Computed values

When Sc₅O in C2/c, #15 is calculated with DFT-r2SCAN (remark: the magnetic order is undecided), the largest atomic moment is 0.08 μB, the magnetisation is 0.08 T and the size of the spin polarisation at Fermi level is 4 %. We ran DFT-r2SCAN on Ti₄N₃ in Pm3̄m, #221 and found that its largest atomic moment is 0.24 μB, its magnetisation is 0.19 T, its size of the spin polarisation at Fermi level is 19 % and its lead of parallel spins over the best other order is 6 meV per magnetic atom. When CuInF6 in R-3 is calculated with r2SCAN+U, the largest atomic moment is 1.25 μB, the magnetisation is 0.00 T and the lead of parallel spins over the best other order is -3 meV per magnetic atom. We ran DFT-r2SCAN on Fe₂CoAl in Immm, #71 and found that its largest atomic moment is 2.70 μB, its magnetisation is 1.58 T, its size of the spin polarisation at Fermi level is 39 % and its lead of parallel spins over the best other order is 96 meV per magnetic atom. We ran r2SCAN+U on HfGeVO₆ in P2/c, #13 and found that its largest atomic moment is 0.76 μB, its magnetisation is 0.00 T and its lead of parallel spins over the best other order is -4 meV per magnetic atom. When Cs₂VCl₆ in Fm3̄m, #225 is calculated with DFT-r2SCAN, the largest atomic moment is 0.94 μB and the magnetisation is 0.00 T. When ScTc in Pmma, #51 is calculated with DFT-r2SCAN, the largest atomic moment is 0.78 μB, the magnetisation is 0.00 T, the size of the spin polarisation at Fermi level is 0.00 % and the lead of parallel spins over the best other order is -16 meV per magnetic atom. When La2IrO6 in P21/c is calculated with DFT-r2SCAN, the largest atomic moment is 1.12 μB, the magnetisation is 0.00 T and the lead of parallel spins over the best other order is -21 meV per magnetic atom. We ran DFT-r2SCAN on X1-Gd₂SiO₅ (remark: the magnetic order is undecided) and found that its largest atomic moment is 6.87 μB, its magnetisation is 0.00 T and its lead of parallel spins over the best other order is -2 meV per magnetic atom. When ScRu₄Ga₃ in Pmmm, #47 is calculated with DFT-r2SCAN (remark: the magnetic order is undecided), the largest atomic moment is 0.54 μB, the magnetisation is 0.11 T, the size of the spin polarisation at Fermi level is 32 % and the lead of parallel spins over the best other order is 4 meV per magnetic atom. When MgMn₅O₈ in I4̄m2, #119 is calculated with r2SCAN+U (remark: the magnetic order is undecided), the largest atomic moment is 4.01 μB, the magnetisation is 0.37 T and the lead of parallel spins over the best other order is -43 meV per magnetic atom. We ran DFT-r2SCAN on L21 Au₂TiIn and found that its largest atomic moment is 0.55 μB, its magnetisation is 0.00 T, its size of the spin polarisation at Fermi level is 0.00 % and its lead of parallel spins over the best other order is -8 meV per magnetic atom. We ran DFT-r2SCAN on Co₂MnGe in Fm3̄m, #225 and found that its largest atomic moment is 3.17 μB, its magnetisation is 1.27 T, its size of the spin polarisation at Fermi level is 80 % and its lead of parallel spins over the best other order is 150 meV per magnetic atom. As measured, it has an ordered moment of 3.25 μB (for Mn, XMCD) and a saturation magnetisation of 1.259 T (L21). We ran DFT-r2SCAN on GdOCl in P4/nmm and found that its largest atomic moment is 6.86 μB, its magnetisation is 0.00 T and its lead of parallel spins over the best other order is -4 meV per magnetic atom. When GdAuTe₂ in C2/m, #12 is calculated with DFT-r2SCAN, the largest atomic moment is 7.03 μB, the magnetisation is 0.00 T and the lead of parallel spins over the best other order is -2 meV per magnetic atom. We ran DFT-r2SCAN on CaGd2O4 in Fd-3m and found that its largest atomic moment is 6.86 μB, its magnetisation is 0.00 T and its lead of parallel spins over the best other order is -4 meV per magnetic atom. When SrCu(SeO₃)₂ in C2/c, #15 is calculated with r2SCAN+U, the largest atomic moment is 0.69 μB, the magnetisation is 0.00 T and the lead of parallel spins over the best other order is -4 meV per magnetic atom. When V3W2O12 in Pbcn is calculated with r2SCAN+U, the largest atomic moment is 0.61 μB, the magnetisation is 0.13 T, the size of the spin polarisation at Fermi level is 100 % and the lead of parallel spins over the best other order is 9 meV per magnetic atom. We ran DFT-r2SCAN on EuGdAlO4 in I4mm and found that its largest atomic moment is 6.81 μB, its magnetisation is 0.00 T and its lead of parallel spins over the best other order is -18 meV per magnetic atom. We ran DFT-r2SCAN on TmMoO₄ in I4₁/amd, #141 (remark: 4f moments left out) and found that its largest atomic moment is 0.42 μB, its magnetisation is 0.00 T and its lead of parallel spins over the best other order is -13 meV per magnetic atom. When FeCo3Ge in R-3m is calculated with DFT-r2SCAN, the largest atomic moment is 3.06 μB, the magnetisation is 1.49 T, the size of the spin polarisation at Fermi level is 4 % and the lead of parallel spins over the best other order is 92 meV per magnetic atom. We ran DFT-r2SCAN on MgV₂O₅ in Cmcm, #63 and found that its largest atomic moment is 0.69 μB, its magnetisation is 0.00 T and its lead of parallel spins over the best other order is -5 meV per magnetic atom. We ran DFT-r2SCAN on tau-boride Hf₂Co₂₁B₆ and found that its largest atomic moment is 2.13 μB, its magnetisation is 1.10 T, its size of the spin polarisation at Fermi level is 61 % and its lead of parallel spins over the best other order is 20 meV per magnetic atom. We ran r2SCAN+rVV10 on Cr2SiO4 in Fddd and found that its largest atomic moment is 2.87 μB, its magnetisation is 0.00 T and its lead of parallel spins over the best other order is -233 meV per magnetic atom. When Ca₂MnSbO₆ in C2/m, #12 is calculated with r2SCAN+U, the largest atomic moment is 3.34 μB, the magnetisation is 0.00 T and the lead of parallel spins over the best other order is -4 meV per magnetic atom. We ran r2SCAN+U on CaHoV₂O₆ in Pc, #7 (remark: 4f moments left out) and found that its largest atomic moment is 1.41 μB, its magnetisation is 0.32 T and its lead of parallel spins over the best other order is 2 meV per magnetic atom. We ran DFT-r2SCAN on HfMo2O6 in P42/mnm and found that its largest atomic moment is 1.13 μB, its magnetisation is 0.44 T, its size of the spin polarisation at Fermi level is 100 % and its lead of parallel spins over the best other order is 26 meV per magnetic atom. When ScMoSi in P4/nmm, #129 is calculated with DFT-r2SCAN (remark: the magnetic order is undecided), the largest atomic moment is 0.08 μB, the magnetisation is 0.04 T, the size of the spin polarisation at Fermi level is 43 % and the lead of parallel spins over the best other order is 2 meV per magnetic atom. When CoMnV₄O₁₂ in C2/m, #12 is calculated with r2SCAN+U (remark: the magnetic order is undecided), the largest atomic moment is 4.10 μB, the magnetisation is 0.12 T and the lead of parallel spins over the best other order is -1 meV per magnetic atom. When Gd(CN₂)Cl in P2₁/m, #11 is calculated with DFT-r2SCAN, the largest atomic moment is 6.91 μB, the magnetisation is 0.00 T and the lead of parallel spins over the best other order is -1 meV per magnetic atom. We ran r2SCAN+U on Ca₂FeAlO₅ in Ima2, #46 and found that its largest atomic moment is 3.88 μB, its magnetisation is 0.00 T and its lead of parallel spins over the best other order is -222 meV per magnetic atom. We ran DFT-r2SCAN on Y₈TiN₆ in R3̄, #148 and found that its largest atomic moment is 0.27 μB, its magnetisation is 0.00 T, its size of the spin polarisation at Fermi level is 0.00 % and its lead of parallel spins over the best other order is -4 meV per magnetic atom.